First-principles data

Within hybrid DFT (HSE06), Zn<sub>2</sub>HgSeTe<sub>2</sub> (Imm2) (under uniaxial strain of +1% in the [010] direction) is found to have a lattice constant a of 4.330 Å, a lattice constant b of 4.398 Å, a lattice constant c of 18.36 Å, a density of 6.321 g/cm³, a mean distance to the nearest neighbour of 2.620 Å and a shortest distance from Hg to its first shell of neighbours of 2.692 Å.
Al<sub>2</sub>GaScN<sub>4</sub> (P4mm) (P = 6 GPa) was studied in DFT (r2SCAN), where its lattice constant a equals 2.983 Å, its lattice constant c equals 8.303 Å, its density equals 5.050 g/cm³, its mean distance to the nearest neighbour equals 1.995 Å, its shortest distance from Al to its first shell of neighbours equals 1.930 Å and its longest distance from Al to its first shell of neighbours equals 2.110 Å.
Within hybrid DFT (HSE06), CrZnF<sub>6</sub> (R-3) (under uniaxial strain of -1.2% in the [0001] direction) is found to have a lattice constant a of 5.204 Å, a lattice constant c of 13.16 Å, a density of 3.734 g/cm³, a mean distance to the nearest neighbour of 1.843 Å, a shortest distance from F to its first shell of neighbours of 1.816 Å and a longest distance from F to its first shell of neighbours of 2.030 Å.
Within DFT (r2SCAN), ZnMgO<sub>2</sub> (Cmmm) is found to have a lattice constant a of 7.766 Å, a lattice constant b of 7.780 Å, a lattice constant c of 3.269 Å, a density of 4.092 g/cm³, a mean distance to the nearest neighbour of 1.946 Å and a shortest distance from O to its first shell of neighbours of 1.936 Å.
Within DFT (r2SCAN), Sc<sub>2</sub>O (P-3m1) is found to have a lattice constant a of 3.224 Å, a lattice constant c of 5.190 Å, a density of 3.763 g/cm³ and a mean distance to the nearest neighbour of 2.237 Å.
Within hybrid DFT (HSE06), Tl<sub>3</sub>TeBr (C2/m) (-3% equibiaxial strain in (100)) is found to have a lattice constant a of 13.00 Å, a lattice constant b of 4.473 Å, a lattice constant c of 13.13 Å, a density of 7.277 g/cm³, a mean distance to the nearest neighbour of 3.219 Å and a shortest distance from Tl to its first shell of neighbours of 3.157 Å.
AlB3N4 (P-4m2) (+3.6% biaxial strain in the (001) plane) was studied in DFT (r2SCAN), where its lattice constant a equals 2.767 Å, its lattice constant c equals 7.618 Å, its density equals 3.287 g/cm³, its mean distance to the nearest neighbour equals 1.657 Å, its shortest distance from Al to its first shell of neighbours equals 1.829 Å and its longest distance from Al to its first shell of neighbours equals 1.829 Å.
Within DFT (r2SCAN), half-Heusler RhZrSb is found to have a lattice constant a of 6.298 Å, a density of 8.398 g/cm³, a mean distance to the nearest neighbour of 2.727 Å, a shortest distance from Rh to its first shell of neighbours of 2.727 Å and a longest distance from Rh to its first shell of neighbours of 2.727 Å. When RhZrSb (F-43m) is measured, a = 6.261 Å (MgAgAs type (half-Heusler)).
Within hybrid DFT (HSE06), Cu4TiS4 (I-42m) is found to have a lattice constant a of 5.475 Å, a lattice constant c of 10.64 Å, a density of 4.482 g/cm³, a mean distance to the nearest neighbour of 2.307 Å and a mean distance from S to its 5 nearest neighbours of 2.336 Å.
Within DFT (r2SCAN), PtBaAs<sub>2</sub> (P2/m) is found to have a lattice constant a of 4.832 Å, a lattice constant b of 4.068 Å, a lattice constant c of 5.306 Å, a density of 7.844 g/cm³, a mean distance to the nearest neighbour of 2.685 Å and a β of the conventional cell of 101.8 °.
BiSr<sub>2</sub>SbO<sub>6</sub> (R-3) was studied in hybrid DFT (HSE06), where its lattice constant a equals 5.988 Å, its lattice constant c equals 14.24 Å, its density equals 6.784 g/cm³ and its mean distance to the nearest neighbour equals 2.127 Å.
Within DFT (r2SCAN), Li<sub>3</sub>ClI<sub>2</sub> (Imm2) (-1.5% equibiaxial strain in (001)) is found to have a lattice constant a of 4.275 Å, a lattice constant b of 12.87 Å, a lattice constant c of 6.122 Å, a density of 3.057 g/cm³, a mean distance to the nearest neighbour of 2.508 Å and a shortest distance from Li to its first shell of neighbours of 2.370 Å.
Within DFT (r2SCAN), SnPb<sub>2</sub>Mg<sub>2</sub>S<sub>5</sub> (R3m) (P = 2 GPa) is found to have a lattice constant a of 3.924 Å, a lattice constant c of 49.45 Å, a density of 5.604 g/cm³, a mean distance to the nearest neighbour of 2.744 Å, a shortest distance from Pb to its first shell of neighbours of 2.914 Å and a longest distance from Pb to its first shell of neighbours of 2.946 Å.
Within DFT-PBEsol, Fe2NiPd (C2/m) is found to have a lattice constant a of 5.108 Å, a lattice constant b of 7.313 Å, a lattice constant c of 2.582 Å, a density of 9.532 g/cm³, a mean distance to the nearest neighbour of 2.554 Å and a mean distance from Ni to its 12 nearest neighbours of 2.574 Å.
Zn<sub>3</sub>CdS<sub>4</sub> (Amm2) was studied in DFT (r2SCAN), where its lattice constant a equals 3.884 Å, its lattice constant b equals 7.803 Å, its lattice constant c equals 11.06 Å, its density equals 4.328 g/cm³, its mean distance to the nearest neighbour equals 2.358 Å and its mean distance from S to its 4 nearest neighbours equals 2.389 Å.
ZnFr<sub>2</sub>F<sub>4</sub> (I4/mmm) was studied in DFT (r2SCAN), where its lattice constant a equals 4.325 Å, its lattice constant c equals 14.94 Å, its density equals 6.980 g/cm³ and its mean distance to the nearest neighbour equals 2.331 Å.
Within r²SCAN+D3(BJ), 2H-WS2 (P63/mmc) is found to have a lattice constant a of 3.169 Å, a lattice constant c of 12.39 Å, a density of 7.640 g/cm³, a mean distance to the nearest neighbour of 2.405 Å, a shortest distance from W to its first shell of neighbours of 2.405 Å and a longest distance from W to its first shell of neighbours of 2.405 Å. Experimentally, WS2 (P63/mmc) has a = 3.16, c = 12.3 Å (C7) and a density of 7.6 g/cm³ (hexagonal, 298 K).
Ga<sub>2</sub>In<sub>2</sub>Ba (I4/mmm) (P = 6 GPa) was studied in DFT (r2SCAN), where its lattice constant a equals 4.624 Å, its lattice constant c equals 10.96 Å, its density equals 7.174 g/cm³, its mean distance to the nearest neighbour equals 2.785 Å, its shortest distance from Ba to its first shell of neighbours equals 3.492 Å and its longest distance from Ba to its first shell of neighbours equals 3.586 Å.
Within DFT (r2SCAN), ZrTiF6 (Fm-3m) (remark: not the ground state) is found to have a lattice constant a of 8.176 Å, a density of 3.076 g/cm³, a mean distance to the nearest neighbour of 2.039 Å and a mean distance from F to its 2 nearest neighbours of 2.044 Å. Measurements on it find a = 8.21 Å (diffraction).
Within DFT-PBEsol, SnSi3CGe3 (Amm2) is found to have a lattice constant a of 3.653 Å, a lattice constant b of 8.222 Å, a lattice constant c of 9.801 Å, a density of 4.883 g/cm³ and a mean distance to the nearest neighbour of 2.228 Å.
Within r²SCAN+D3(BJ), Zr<sub>3</sub>SeTe<sub>5</sub> (P3m1) (+1.6% equibiaxial strain in (0001)) is found to have a lattice constant a of 4.013 Å, a lattice constant c of 19.81 Å, a density of 5.956 g/cm³, a mean distance to the nearest neighbour of 2.867 Å, a shortest distance from Zr to its first shell of neighbours of 2.710 Å and a longest distance from Zr to its first shell of neighbours of 2.935 Å.
NbNi (P4/nmm) was studied in DFT (r2SCAN), where its lattice constant a equals 3.157 Å, its lattice constant c equals 5.774 Å, its density equals 8.750 g/cm³, its mean distance to the nearest neighbour equals 2.579 Å and its mean distance from Nb to its 14 nearest neighbours equals 2.881 Å.
CdAg<sub>2</sub>GeSeTe<sub>3</sub> (Cm) (under uniaxial strain of -1% in the [100] direction) was studied in DFT (r2SCAN), where its lattice constant a equals 8.690 Å, its lattice constant b equals 8.895 Å, its lattice constant c equals 7.642 Å, its density equals 5.851 g/cm³, its mean distance to the nearest neighbour equals 2.582 Å and its shortest distance from Se to its first shell of neighbours equals 2.408 Å.
Within DFT (r2SCAN), Mg<sub>2</sub>Ba<sub>2</sub>SeS<sub>3</sub> (Pmm2) (under uniaxial strain of +1% in the [001] direction) is found to have a lattice constant a of 4.271 Å, a lattice constant b of 5.085 Å, a lattice constant c of 9.728 Å, a density of 3.917 g/cm³, a mean distance to the nearest neighbour of 2.707 Å and a shortest distance from Mg to its first shell of neighbours of 2.495 Å.